With LDA, we obtain for vanadium on the Ti site in ordered Hf0.25Zr0.25Ti0.5N (#2) (1 in every 8 substituted) (remark: doubtful: it includes the strain energy of another functional's geometry) a substitutional energy of 1.7 eV.
Calculations on As on the S site (AsS) in sodium indium sulfide NaInS2 (#166) (1 in every 14 substituted) with MACE-MPA-0 (machine-learned potential) yield a substitutional energy of 1.7 eV.
Calculations on a (11-20) slab of ordered ZnSe0.2Te0.8 (#160) (film thickness 8.5 Å) with PBE yield a VBM depth below vacuum of 5.3 eV.
With vdW-DF2, we obtain for ordered In0.5Ga0.5Se (#8) a direction-averaged hole mass mh (harmonic mean) of 0.118 m_e.
With PBEsol, we obtain for Al substituting for Si in beta-Si3N4 (P63/m) (1 in 12) (remark: doubtful: the moment doesn't fit the electron count, so bands are partly filled on this k-mesh) a net spin magnetic moment per cell of 0.851 μB and a highest spin magnetic moment among all atomic sites of 0.145 μB.
As measured, MnF2 (P42/mnm) has a volume of 13.11 Å³/atom (diffraction). With PBEsol+U, we obtain for rutile manganese(II) fluoride (remark: not the ground state) an atomic volume of 13 Å^3/atom.
With PBE, we obtain for ordered Hf0.75Ti0.25C (#65) a formation enthalpy of -0.9 eV atom⁻¹.
Experiment gives Pt (fcc, Fm-3m) a vacancy formation energy of 1.3 eV. Calculations on a neutral Pt vacancy (VPt) in platinum (Pt) (#225) (relative to the pure elements, supercell of 27 atoms) with GFN1-xTB (tight binding) yield a defect formation energy of -0.3 eV.
With PET-OMat-S (machine-learned potential), we obtain for a (10-10) slab of wurtzite mercury sulfide (film thickness 10.8 Å) a surface formation energy of 0.1 J m⁻².
Calculations on a (010) slab of ordered Hf0.5Zr0.5O2 (#59) (film thickness 8.9 Å) with PBE0@PBE yield a theoretical direct gap Eg,dir of 5.707 eV.
With LDA, we obtain for a freestanding sheet of Ga3 H2 P3 (#160) (1 layer thick) a theoretical E_gap of 1.2 eV.
Calculations on a neutral Si vacancy defect (VSi) (6-fold site) in Ge2 N4 Si1 (#160) (28-atom supercell) with HSEsol yield a theoretical largest eigenvalue gap in the neighborhood of the Fermi level of 0.801 eV, a theoretical electronic gap between occupied and empty levels of 0.000 eV, a net spin magnetic moment per cell of 4 μB and a highest spin magnetic moment among all atomic sites of 0.487 μB.
With LDA, we obtain for a (10-10) slab of Mg-Y-Tl compound MgYTl (#189) (film thickness 13.1 Å) (remark: doubtful: it includes the strain energy of another functional's geometry) a surface formation energy of 1.4 J m⁻².
Calculations on ordered GaTe0.5Se0.5 (#156) with PET-OMat-S+D3(BJ) (machine-learned potential) yield an atomic volume of 27 Å^3/atom.
With r2SCAN+rVV10, we obtain for a freestanding sheet of hafnium zirconium tin selenide HfZr2SnSe8 (#12) (1 layer thick) a VBM depth below vacuum of 6.1 eV.
Calculations on a (100)-oriented slab of bismuth arsenide (BiAs) (approximately 11 Å thick) with PBE+D3(BJ) yield a workfunction of 4.2 eV.